Computed values

As measured, Cu3MgO6H6Cl2 (P-3m1) has a = 6.273, c = 5.747 Å (293 K, diffraction). At the PBE+D3 level, trigonal Cu3MgO6H6Cl2 in P-3m1 shows a lattice parameter a of 6.249 Å and a c of 5.700 Å. As measured, CaV2O6 (C2/m) has a = 10.049, b = 3.671, c = 7.033 Å (powder XRD, on the paper's own axes). At the GGA-PBE level, monoclinic CaV2O6 (calcium metavanadate) in C2/m (remark: it relaxed far from the starting structure) shows a lattice parameter a of 10.854 Å, a c of 7.238 Å and an angle between the a and c axes of 100.40 °. When ScPO4 (I41/amd) is measured, a = 6.578, c = 5.79 Å (tetragonal). At the HSE06+D3 level, zircon-type ScPO4 in I41/amd shows a lattice parameter a of 6.541 Å and a c of 5.758 Å. As measured, PdGe (Pnma) has a = 5.782, b = 3.481, c = 6.259 Å (diffraction, on the paper's own axes). According to GGA-PBE, MnP-type PdGe in Pnma has a lattice parameter a of 5.859 Å, a lattice constant b of 3.569 Å and a c of 6.347 Å. Experiment gives Fe2VSn (Fm-3m) a = 5.959 Å (diffraction). At the r2SCAN+rVV10 level, Fe2VSn in Fm-3m shows a lattice parameter a of 6.015 Å. Experimentally, BeBr2 (Ibam) has a = 5.569, b = 10.405, c = 5.543 Å (diffraction, on the paper's own axes). According to HSE, orthorhombic BeBr2 (beryllium bromide) in Ibam has a lattice parameter a of 6.450 Å, a lattice constant b of 11.803 Å and a c of 5.561 Å. As measured, SrB4O7 (Pmn21) has a = 10.706, b = 4.431, c = 4.237 Å (diffraction, on the paper's own axes). At the r²SCAN level, orthorhombic SrB4O7 (strontium tetraborate) in Pmn2_1 shows a lattice parameter a of 10.722 Å, a lattice constant b of 4.430 Å and a c of 4.239 Å. At the r2SCAN+D4 level, triclinic SnAu2K2S4 in P-1 shows a lattice parameter a of 7.292 Å, a lattice constant b of 8.189 Å, a c of 9.100 Å, a unit cell angle ∠(b, c) of 72.32 °, an angle between the a and c axes of 82.60 ° and a unit cell angle ∠(a, b) of 68.83 °. Measurements on V2GeC (P63/mmc) find a = 3, c = 12.25 Å (MAX phase). At the HSEsol level, hexagonal V2GeC in P6_3/mmc shows a lattice parameter a of 2.971 Å and a c of 11.741 Å. As measured, Na3PS4 (P-421c) has a = 6.952, c = 7.076 Å (tetragonal). According to vdW-DF2, tetragonal Na3PS4 in P-421c has a lattice parameter a of 7.064 Å and a c of 7.220 Å. Measurements on LaC2 (I4/mmm) find a = 3.934, c = 6.572 Å (CaC2 type, 297 K, neutron diffraction). At the HSE level, tetragonal lanthanum dicarbide shows a lattice parameter a of 3.935 Å and a c of 6.559 Å. Measurements on Pd2HfIn (Fm-3m) find a = 6.53 Å (L2_1 Heusler, polycrystal, powder XRD). At the PBE+D3 level, Pd2HfIn in Fm-3m shows a lattice parameter a of 6.525 Å. In experiments on V2O5 (Pmmn), a = 11.512, b = 4.371, c = 3.564 Å (alpha, orthorhombic layered, Pmnm setting, X-ray diffraction, on the paper's own axes). According to r2SCANh, alpha-vanadia has a lattice parameter a of 3.536 Å, a lattice constant b of 11.439 Å and a c of 4.403 Å. Experimentally, NbCuCs2Se4 (Fddd) has a = 5.804, b = 14.486, c = 25.418 Å (293 K, X-ray diffraction, on the paper's own axes). At the revPBE+D3 level, orthorhombic NbCuCs2Se4 in Fddd shows a lattice parameter a of 5.752 Å, a lattice constant b of 14.511 Å and a c of 25.133 Å. According to r2SCAN0, BaV2O6·H2O in P212121 has a lattice parameter a of 7.354 Å, a lattice constant b of 8.946 Å and a c of 9.795 Å. In experiments on KVO3 (Pbcm), a = 5.176, b = 10.794, c = 5.68 Å (diffraction, on the paper's own axes). According to HSEsol, KVO3 in Pbcm has a lattice parameter a of 5.174 Å, a lattice constant b of 10.595 Å and a c of 5.624 Å. When YS (Fm-3m) is measured, a = 5.49 Å. According to r2SCAN0, rock-salt YS in Fm-3m has a lattice parameter a of 5.508 Å. When HgPt (P4/mmm) is measured, a = 2.971, c = 3.825 Å (diffraction). At the r2SCANh level, tetragonal HgPt in P4/mmm shows a lattice parameter a of 2.995 Å and a c of 3.898 Å. In the lab, Tl6SeI4 (P4/mnc) shows a = 9.178, c = 9.675 Å (diffraction). At the PBE0 level, Tl6SeI4 in P4/mnc shows a lattice parameter a of 9.448 Å and a c of 10.011 Å. Experiment gives Pd3Sn (Pm-3m) a = 3.975 Å. At the HSE level, L12 Pd3Sn in Pm-3m shows a lattice parameter a of 3.999 Å. In experiments on Cs2AgBiCl6 (Fm-3m), a = 10.793 Å (cubic double perovskite, single crystal, 298 K, single-crystal X-ray diffraction). At the GGA-PBE level, cesium silver bismuth chloride double perovskite in Fm-3m shows a lattice parameter a of 10.947 Å. As measured, Ba4Ag3Ge20 (Pm-3n) has a = 10.847 Å (clathrate type I, 298 K). According to PBE+D3, Ba4Ag3Ge20 in Pm-3n has a lattice parameter a of 10.860 Å. Experiment gives BaCuSF (P4/nmm) a = 4.123, c = 9.033 Å. According to r2SCAN+D3, tetragonal BaCuSF (barium copper sulfur fluoride) in P4/nmm has a lattice parameter a of 4.067 Å and a c of 9.026 Å. In the lab, MnF2 (P42/mnm) shows a = 4.873 Å (rutile). According to HSEsol, rutile manganese difluoride has a lattice parameter a of 4.841 Å and a c of 3.276 Å. When InGdBa2Se5 (Cmc21) is measured, a = 4.269, b = 18.79, c = 13.269 Å (153 K, diffraction, on the paper's own axes). At the r2SCAN0 level, orthorhombic InGdBa2Se5 in Cmc2_1 shows a lattice parameter a of 4.294 Å, a lattice constant b of 19.040 Å and a c of 13.421 Å. Experiment gives Dy2Ba3P4S16 (Pbcn) a = 19.112, b = 10.265, c = 12.602 Å (293 K, diffraction, on the paper's own axes). At the vdW-DF-cx level, orthorhombic Dy2Ba3P4S16 in Pbcn shows a lattice parameter a of 18.926 Å, a lattice constant b of 10.178 Å and a c of 12.525 Å. In the lab, LuPd (Pm-3m) shows a = 3.422 Å (diffraction). According to GGA-PBEsol, CsCl-type LuPd in Pm-3m has a lattice parameter a of 3.389 Å. Experiment gives CuI (F-43m) a = 6.06 Å (zincblende). According to optB88-vdW, γ-CuI in F-43m has a lattice parameter a of 6.071 Å. Experimentally, KBO2 (R-3c) has a = 12.79, c = 7.33 Å. At the optB88-vdW level, KBO2 in R-3c shows a lattice parameter a of 12.793 Å and a c of 7.124 Å. In experiments on NiZr2 (I4/mcm), a = 6.509, c = 5.259 Å (303 K, powder XRD). At the vdW-DF3-opt2 level, CuAl2-type NiZr2 shows a lattice parameter a of 6.454 Å and a c of 5.175 Å. Experiment gives CuF2 (P21/c) a = 3.302, b = 4.56, c = 5.352 Å (295 K, powder X-ray diffraction, on the paper's own axes). According to optB86b-vdW, monoclinic CuF2 in P21/c has a lattice parameter a of 3.350 Å, a lattice constant b of 4.573 Å, a c of 5.339 Å and an angle between the a and c axes of 120.38 °. At the r²SCAN level, red bronze Mo3KO9 in C2/m shows a lattice parameter a of 14.637 Å, a lattice constant b of 7.665 Å and an angle between the a and c axes of 92.64 °.